Calculated properties

Q: What does MS0 give for Co substituting for Ti in Ruddlesden-Popper Sr2TiO4 (I4/mmm) (1 in 5)?
A: The computed widest gap near the Fermi level is 2.203 eV and the computed gap between filled and empty levels is 0.000 eV.
In the lab, undoped Sr2TiO4 (K2MgF4-type layered perovskite, I4/mmm) shows a band gap of 3.46 eV (powder, diffuse reflectance spectroscopy).

Task: estimate the r²SCAN result for MoZr2N3 (P2_1/m, no. 11).
Answer: volume 11.4 Å³ per atom

Task: estimate the MS0 result for neutral La on the Sc site (La_Sc) (site 2 of 2) in LaYSc6 (P-6m2, no. 187) (24 atoms/cell).
Answer: density of states within about 0.4 eV of the Fermi level 1.509 states/eV per atom

Q: What does OFR2 give for La substituting for Ca (La_Ca) in CaPd2Sb (Pnma, no. 62) (substituted fraction x = 1/8) (remark: doubtful: it includes the strain energy of another functional's geometry)?
A: The substitution energy is -0.65 eV.